Crystal	Space group	System	experiment	Functional	Remark	Result
cubic O3SrTi	-	-4.5% biaxial strain in the (001) plane, other dimensions held	-	WC	-	energy relative to the unstrained structure 80.40 meV/atom; mean in-plane stress (negative in compression) -27.09 GPa
Ge2SnTe3	P-3m1	-	-	DFT-PBE	doubtful: the gap is so narrow that the bands may be inverted	CBM effective mass 0.08 m_e
MoO3 (molybdenum oxide)	-	2D sheet, +0.75% biaxial strain in its plane	-	DFT-PBEsol	-	electron affinity 6.8 eV
Sc2Se2Te	-	2D sheet	-	rSCAN	doubtful	electron affinity 5.0 eV
F2OSn2	C2/m	-	-	DFT (LDA)	-	calculated bandgap energy 2.4 eV
hexagonal O2SY2	-	+1% biaxial strain in the (11-20) plane	unstrained O2SY2 (P-3m1): a = 3.784 Å (powder XRD); unstrained O2SY2 (hexagonal, P-3m1): density = 4.9 g/cm³	DFT-PBE	-	unit cell dimension a 3.826 Å; cell parameter along the c axis 6.685 Å; density 4.782 g/cc; mean distance to the closest neighbouring atom 2.396 Å; minimum first-shell distance around S 2.894 Å; maximum first-shell S–neighbour separation r_max 2.917 Å
N8Si3Zr3	C2	-	-	DFT-PBEsol	-	Zr-site bond length averaged over the 4 nearest neighbours 2.092 Å
TaNb3N4	Pmm2	-2% biaxial strain in the (001) plane	-	DFT-PBE	-	atomic volume 10 Å³/atom
BiFeO3 (bismuth iron oxide)	P4mm	-	-	DFT-r2SCAN	-	calculated bandgap energy 1.6 eV
SrAl3Ga intermetallic	Cmme	-	-	PBE+D3	-	formation energy per atom -0.3 eV per atom
ordered Ge0.625Si0.375	P3m1	-	-	Tersoff (force field)	-	atomic volume 22 Å³/atom
Zr3MoN4 (zirconium molybdenum nitride)	Cmmm	-	-	PBE+rVV10L	-	DOS within ~0.2 eV of E_F 0.315 states/eV per atom
As2O5	Fdd2	-	As2O5 (P212121): volume = 12.07 Å³/atom (diffraction)	MACE-MPA-0 (machine-learned potential)	-	atomic volume 17 Å³/atom
B11 AgZr	P4/nmm	-1.5% biaxial strain in the (100) plane, other dimensions held	-	EAM (force field)	without LO-TO splitting	highest phonon wavenumber at q = 0 (without LO–TO splitting) 201 cm^-1
AlAs2GaIn2P2	Pm	-	-	DFT-HSE06	-	calculated smallest direct gap 1.070 eV
rock salt NTi	Fm-3m	-	bulk modulus = 277 GPa	GFN1-xTB (tight binding)	-	compression modulus 235 GPa